Computed values

Compound  Space group  System  Method  Remark  Result  experiment
Hf₂Si₄Ta₃  No. 14  V_Si[0] (next to 3 Hf, 1 Si and 5 Ta), 36-site supercell  r²SCAN  -  avg. 1NN radial relaxation around the defect (+ outward, − inward) -0.032 Å; largest host-atom relaxation distance 0.145 Å  -
NbPtSi  No. 62  Hf_Nb, substituted fraction x = 1/8  vdW-DF2  -  density of states within about 0.4 eV of the Fermi energy 0.601 states/eV per atom  -
F₆InRh  No. 12  free-standing 2D crystal, 2 ML  HSE12  -  IP 9.48 eV  -
Si2S3O  C2  -  r²SCAN  -  bulk modulus B 33 GPa  -
tiemannite (mercuric selenide)  -  Ni_Hg, substituted fraction x = 1/16  GGA-PBEsol  doubtful: the moment doesn't fit the electron count, so bands are partly filled on this k-mesh  total magnetization of the cell 0.963 μB; highest spin magnetic moment among all atomic sites 0.593 μB  -
ruthenium oxide  No. 12  -  GGA-PBEsol  -  atomic volume 11.0 Å^3/atom  RuO2 (P42/mnm): volume 10.45 Å³/atom (diffraction)
AgCsPSe₃  No. 14  Liᵢ[0], 24-site supercell  HSE  -  computed maximum bandgap in the neighbourhood of the Fermi energy 1.596 eV; computed E_gap (HOMO-LUMO) 0.000 eV  undoped AgCsPSe3 (P21/c): band gap 2.55 eV (powder, 295 K, diffuse reflectance)
Br₄NaTl₃  No. 65  -  HSE  -  computed maximum bandgap in the neighbourhood of the Fermi energy 2.741 eV; computed E_gap (HOMO-LUMO) 2.741 eV  -
double perovskite strontium iron rhenium oxide  No. 87  (100) slab, film thickness 11.0 Å  HSE  doubtful  net spin moment 0.40 Bohr magnetons per atom  -
GaGe₃Te₄Y₈  No. 166  Ge_Te[0] (site 1 of 2), 32-atom supercell, referenced to the pure elements  PET-OMat-S (machine-learned potential)  -  E_f 1.75 eV  -
HfO₄Sn  No. 31  -  LAK  -  computed maximum bandgap in the neighbourhood of the Fermi energy 3.409 eV; computed E_gap (HOMO-LUMO) 3.409 eV  -
Ag₄Ge₂Sc₃  No. 157  Agᵢ[0], 27-atom supercell, referenced to the pure elements  PET-OMat-S (machine-learned potential)  -  E_f 2.38 eV  -